According to SCAN, BaHfO$_{6}$SrZr [F$\bar{4}$3m] (remark: doubtful: it includes the strain energy of another functional's geometry) has a formation energy of -3.70 eV/atom.
At the PBE level, MoReS4 [P-6m2] shows a density of states within about 0.2 eV of the Fermi level of 0.567 states/eV per atom.
At the PET-OMat-S (machine-learned potential) level, N$_{3}$Sc$_{2}$Y [I4/mmm] shows a formation energy of -1.85 eV/atom.
At the TPSS level, TaNb7N8 [Pmm2] (+4.5% uniaxial strain along [010]) shows a density of states within about 0.4 eV of the Fermi level of 0.177 states/eV per atom.
At the PET-OMat-S (machine-learned potential) level, GaInN$_{2}$ [P$\bar{4}$m2] shows a formation energy of -0.19 eV/atom.
According to r²SCAN, AlCuO$_{6}$Ti$_{2}$ [R3] (uniaxial strain ∥ [1$\bar{1}$00]: -2%) has a volume of 9.7 Å³/atom.
At the revTPSS level, AgTaO3 [R-3c] (+0.75% uniaxial strain along [0001]) shows a volume of 12.2 Å³/atom. Measurements on unstrained AgTaO3 (R3c) find a volume of 12.10 Å³/atom (diffraction).
At the MACE-MPA-0 (machine-learned potential) level, Pd$_{5}$Ta [F$\bar{4}$3m] shows a shear modulus (Hill average) of 67.18 GPa, a Young's modulus (Hill average) of 180.6 GPa, an elastic constant C11 of 275.1 GPa, an elastic constant C12 of 152.5 GPa and an elastic constant C44 of 71.41 GPa.
According to LDA, tantalum nitride (TaN) [P6$_{3}$mc] has a density of states within about 0.2 eV of the Fermi level of 0.215 states/eV per atom.
At the HSE06@PBE level, BGaNP [P$\bar{6}$m2] shows a calculated band gap of 1.49 eV.
According to LDA, tin(II) bromide (SnBr$_{2}$) [P$\bar{3}$m1] has a volume of 31.4 Å³/atom.
At the PBEsol level, Ta2MoN3 [P-6m2] shows a resistivity times mean free path, ρλ (in the basal plane) of 10.84 10⁻¹⁶ Ω m², a resistivity times mean free path, ρλ (along c) of 16.06 10⁻¹⁶ Ω m², a Poisson's ratio (Hill average) of 0.262, a longitudinal speed of sound in a polycrystal of 6.942 km/s, a transverse speed of sound in a polycrystal of 3.942 km/s and an elastic Debye temperature of 597.2 K.